Simulation summary

Crystal & Space group & Case & observed & Theory & Remark & Result \\
\hline
rhombohedral NiCr2SnO6 & No. 146 & - & - & SevenNet-0 (machine-learned potential) & - & VRH shear modulus G 65.41 GPa; aggregate Young's modulus Y (VRH) 173.8 GPa; stiffness matrix element C11 266.5 GPa; stiffness matrix element C12 143.8 GPa; stiffness matrix element C13 120.1 GPa; stiffness matrix element C33 226.5 GPa \\
tetragonal Ca3RuFe2O9 & No. 123 & - & - & SevenNet-0 (machine-learned potential) & - & VRH shear modulus G 41.35 GPa; aggregate Young's modulus Y (VRH) 112.5 GPa; stiffness matrix element C11 228.2 GPa; stiffness matrix element C12 111.1 GPa; stiffness matrix element C13 93.35 GPa; stiffness matrix element C33 176.4 GPa \\
monoclinic Pt4Au2Ag3 & No. 12 & - & - & EAM (force field) & - & VRH shear modulus G 47.27 GPa; aggregate Young's modulus Y (VRH) 131.4 GPa; polycrystalline Poisson's ratio ν (Hill average) 0.390; aggregate compressional wave velocity V_P 3.846 km/s; transverse sound velocity v_t of the polycrystalline aggregate 1.633 km/s; Debye characteristic temperature from elastic data 220.0 K \\
cubic Ga4As3Bi & No. 215 & - & - & WC & - & VRH shear modulus G 32.40 GPa; aggregate Young's modulus Y (VRH) 81.84 GPa; stiffness matrix element C11 88.46 GPa; stiffness matrix element C12 42.05 GPa; stiffness matrix element C44 40.53 GPa; polycrystalline Poisson's ratio ν (Hill average) 0.263 \\
rhombohedral Zn2AlBiO6 & No. 146 & - & - & MACE-MPA-0 (machine-learned potential) & - & VRH shear modulus G 71.95 GPa; aggregate Young's modulus Y (VRH) 189.7 GPa; stiffness matrix element C11 295.7 GPa; stiffness matrix element C12 136.7 GPa; stiffness matrix element C13 113.8 GPa; stiffness matrix element C33 253.1 GPa \\
tetragonal Ba2Ag4InSn3 & No. 115 & - & - & PET-OMAD-S (machine-learned potential) & - & VRH shear modulus G 17.43 GPa; aggregate Young's modulus Y (VRH) 47.25 GPa; stiffness matrix element C11 85.80 GPa; stiffness matrix element C12 25.86 GPa; stiffness matrix element C13 48.68 GPa; stiffness matrix element C33 76.08 GPa \\
cubic Ca8Pt & No. 225 & - & - & GGA-PBEsol & - & VRH shear modulus G 10.66 GPa; aggregate Young's modulus Y (VRH) 27.29 GPa; stiffness matrix element C11 30.27 GPa; stiffness matrix element C12 15.91 GPa; stiffness matrix element C44 13.89 GPa; polycrystalline Poisson's ratio ν (Hill average) 0.280 \\
Cs3PSeS2 & Cc & - & - & PET-MAD-S 1.6 (machine-learned potential) & - & VRH shear modulus G 6.47 GPa; aggregate Young's modulus Y (VRH) 16.58 GPa; maximum zone-centre vibrational frequency of the computational cell 442.7 cm-1; E_rel (reference: Cm ordering, 67% unlike pairs) -1.397 meV/atom; polycrystalline Poisson's ratio ν (Hill average) 0.281; aggregate compressional wave velocity V_P 2.366 km/s \\
tetragonal Ca5PdAu4 & No. 123 & - & - & GGA-PBEsol & - & VRH shear modulus G 22.81 GPa; aggregate Young's modulus Y (VRH) 60.37 GPa; stiffness matrix element C11 79.33 GPa; stiffness matrix element C12 47.16 GPa; stiffness matrix element C13 44.75 GPa; stiffness matrix element C33 80.97 GPa \\
YIrFeB2 & I-4m2 & - & - & MACE-MPA-0 (machine-learned potential) & - & VRH shear modulus G 87.39 GPa; aggregate Young's modulus Y (VRH) 209.0 GPa; stiffness matrix element C11 236.8 GPa; stiffness matrix element C12 37.69 GPa; stiffness matrix element C13 67.09 GPa; stiffness matrix element C33 213.5 GPa \\
TiVGe2Si2 & F222 & - & - & PET-OMat-S (machine-learned potential) & - & VRH shear modulus G 103.3 GPa; aggregate Young's modulus Y (VRH) 248.8 GPa; polycrystalline Poisson's ratio ν (Hill average) 0.204; aggregate compressional wave velocity V_P 6.953 km/s; transverse sound velocity v_t of the polycrystalline aggregate 4.240 km/s; Debye characteristic temperature from elastic data 572.3 K \\
tetragonal MoW6Al & No. 123 & - & - & MACE-MPA-0 (machine-learned potential) & - & VRH shear modulus G 101.2 GPa; aggregate Young's modulus Y (VRH) 272.7 GPa; stiffness matrix element C11 446.2 GPa; stiffness matrix element C12 223.7 GPa; stiffness matrix element C13 231.1 GPa; stiffness matrix element C33 423.6 GPa \\
monoclinic ScSbSe3 & No. 11 & - & - & SevenNet-l3i5+D3(BJ) (machine-learned potential) & - & VRH shear modulus G 14.11 GPa; aggregate Young's modulus Y (VRH) 37.31 GPa; polycrystalline Poisson's ratio ν (Hill average) 0.322 \\
Rb5LiSbAs & R3m & - & - & PET-OMat-S (machine-learned potential) & - & VRH shear modulus G 4.93 GPa; aggregate Young's modulus Y (VRH) 12.96 GPa; stiffness matrix element C11 22.02 GPa; stiffness matrix element C12 10.57 GPa; stiffness matrix element C13 2.96 GPa; stiffness matrix element C33 27.51 GPa \\
rhombohedral YPd4Cu2Si & No. 166 & - & - & PET-OMAD-S (machine-learned potential) & - & VRH shear modulus G 27.76 GPa; aggregate Young's modulus Y (VRH) 78.02 GPa; stiffness matrix element C11 211.0 GPa; stiffness matrix element C12 134.0 GPa; stiffness matrix element C13 106.6 GPa; stiffness matrix element C33 151.2 GPa \\
BaAu3Ni2 & P6/mmm & - & - & r²SCAN & - & VRH shear modulus G 40.52 GPa; aggregate Young's modulus Y (VRH) 108.0 GPa; stiffness matrix element C11 139.9 GPa; stiffness matrix element C12 77.71 GPa; stiffness matrix element C13 91.82 GPa; stiffness matrix element C33 185.0 GPa \\
orthorhombic Hf4Ag3PdCu4 & No. 65 & - & - & PET-MAD-S 1.6 (machine-learned potential) & - & VRH shear modulus G 34.65 GPa; aggregate Young's modulus Y (VRH) 95.30 GPa; maximum zone-centre vibrational frequency of the computational cell 205.0 cm-1; energy per atom referenced to the I4mm atomic arrangement 3.102 meV/atom; polycrystalline Poisson's ratio ν (Hill average) 0.375; aggregate compressional wave velocity V_P 3.853 km/s \\
Pt7LiCu4 & Pmm2 & - & - & SevenNet-0 (machine-learned potential) & - & VRH shear modulus G 39.96 GPa; aggregate Young's modulus Y (VRH) 110.7 GPa; polycrystalline Poisson's ratio ν (Hill average) 0.386; aggregate compressional wave velocity V_P 3.700 km/s; transverse sound velocity v_t of the polycrystalline aggregate 1.596 km/s; Debye characteristic temperature from elastic data 220.9 K \\
trigonal Rb3ClBr2 & No. 164 & lattice fixed to that of Cs3ClBr2 & - & DFT-LDA & - & VRH shear modulus G 7.05 GPa; aggregate Young's modulus Y (VRH) 16.96 GPa; stiffness matrix element C11 18.30 GPa; stiffness matrix element C12 4.46 GPa; stiffness matrix element C13 5.69 GPa \\
tetragonal Ti5Cu4Al & No. 123 & - & - & MACE-MPA-0 (machine-learned potential) & - & VRH shear modulus G 37.11 GPa; aggregate Young's modulus Y (VRH) 100.8 GPa; stiffness matrix element C11 143.0 GPa; stiffness matrix element C12 96.19 GPa; stiffness matrix element C13 112.4 GPa; stiffness matrix element C33 140.4 GPa \\
trigonal BaTiSe3 & No. 156 & - & - & SevenNet-l3i5 (machine-learned potential) & - & VRH shear modulus G 9.61 GPa; aggregate Young's modulus Y (VRH) 27.04 GPa; stiffness matrix element C11 59.83 GPa; stiffness matrix element C12 48.38 GPa; stiffness matrix element C13 40.15 GPa; stiffness matrix element C33 58.13 GPa \\
monoclinic Sr3Cd4Si2 & No. 12 & - & - & PET-MAD-S 1.6 (machine-learned potential) & - & VRH shear modulus G 25.05 GPa; aggregate Young's modulus Y (VRH) 62.18 GPa; polycrystalline Poisson's ratio ν (Hill average) 0.241; aggregate compressional wave velocity V_P 3.774 km/s; transverse sound velocity v_t of the polycrystalline aggregate 2.204 km/s; Debye characteristic temperature from elastic data 241.1 K \\
NpN & Fm-3m & - & - & MACE-MPA-0 (machine-learned potential) & - & VRH shear modulus G 80.38 GPa; aggregate Young's modulus Y (VRH) 209.5 GPa; stiffness matrix element C11 301.4 GPa; stiffness matrix element C12 115.1 GPa; stiffness matrix element C44 72.82 GPa; polycrystalline Poisson's ratio ν (Hill average) 0.303 \\
Li2MnCl4 & I-42m & - & - & MACE-MPA-0 (machine-learned potential) & - & VRH shear modulus G 6.49 GPa; aggregate Young's modulus Y (VRH) 16.69 GPa; stiffness matrix element C11 16.09 GPa; stiffness matrix element C12 8.81 GPa; stiffness matrix element C13 11.89 GPa; stiffness matrix element C33 23.89 GPa \\
tetragonal VAu5As & No. 123 & - & - & PET-OMat-S (machine-learned potential) & not the ground state & VRH shear modulus G 21.67 GPa; aggregate Young's modulus Y (VRH) 60.96 GPa; stiffness matrix element C11 134.5 GPa; stiffness matrix element C12 95.05 GPa; stiffness matrix element C13 96.96 GPa; stiffness matrix element C33 132.7 GPa \\
rhombohedral PtFe & No. 166 & - & PtFe (P4/mmm): shear modulus = 90.5 GPa (293 K, electromagnetic acoustic resonance), Young's modulus = 237.2 GPa (293 K, electromagnetic acoustic resonance) & SevenNet-l3i5 (machine-learned potential) & - & VRH shear modulus G 45.77 GPa; aggregate Young's modulus Y (VRH) 127.6 GPa; stiffness matrix element C11 260.2 GPa; stiffness matrix element C12 149.6 GPa; stiffness matrix element C13 176.3 GPa; stiffness matrix element C33 293.9 GPa \\
rhombohedral CdInSbSe & No. 160 & - & - & WC & - & VRH shear modulus G 17.56 GPa; aggregate Young's modulus Y (VRH) 46.81 GPa; stiffness matrix element C11 74.81 GPa; stiffness matrix element C12 35.05 GPa; stiffness matrix element C13 30.59 GPa; stiffness matrix element C33 77.61 GPa \\
trigonal HfNb3C2P2 & No. 156 & - & - & MACE-MPA-0 (machine-learned potential) & - & VRH shear modulus G 122.1 GPa; aggregate Young's modulus Y (VRH) 309.9 GPa; stiffness matrix element C11 353.6 GPa; stiffness matrix element C12 128.4 GPa; stiffness matrix element C13 170.9 GPa; stiffness matrix element C33 374.6 GPa \\
triclinic AlSbSSe3 & No. 1 & - & - & MACE-MPA-0+D3(BJ) (machine-learned potential) & doubtful: it relaxed to a cell whose proportions differ from the given one's by over 8% & VRH shear modulus G 12.81 GPa; aggregate Young's modulus Y (VRH) 32.32 GPa; polycrystalline Poisson's ratio ν (Hill average) 0.261; aggregate compressional wave velocity V_P 3.009 km/s; transverse sound velocity v_t of the polycrystalline aggregate 1.711 km/s; Debye characteristic temperature from elastic data 190.1 K \\
CaSe2 & C2/c & - & - & optB88-vdW & - & VRH shear modulus G 20.54 GPa; aggregate Young's modulus Y (VRH) 53.56 GPa; polycrystalline Poisson's ratio ν (Hill average) 0.304; aggregate compressional wave velocity V_P 4.160 km/s; transverse sound velocity v_t of the polycrystalline aggregate 2.208 km/s \\
tetragonal Cu3Sc3SiSe8 & No. 81 & - & - & PET-MAD-S 1.6 (machine-learned potential) & - & VRH shear modulus G 9.35 GPa; aggregate Young's modulus Y (VRH) 26.35 GPa; stiffness matrix element C11 60.86 GPa; stiffness matrix element C12 36.92 GPa; stiffness matrix element C13 46.49 GPa; stiffness matrix element C33 58.16 GPa \\
cubic CsRbLaRuO6 & No. 216 & - & - & MACE-MPA-0 (machine-learned potential) & - & VRH shear modulus G 39.84 GPa; aggregate Young's modulus Y (VRH) 104.7 GPa; stiffness matrix element C11 163.4 GPa; stiffness matrix element C12 58.67 GPa; stiffness matrix element C44 33.14 GPa; polycrystalline Poisson's ratio ν (Hill average) 0.314 \\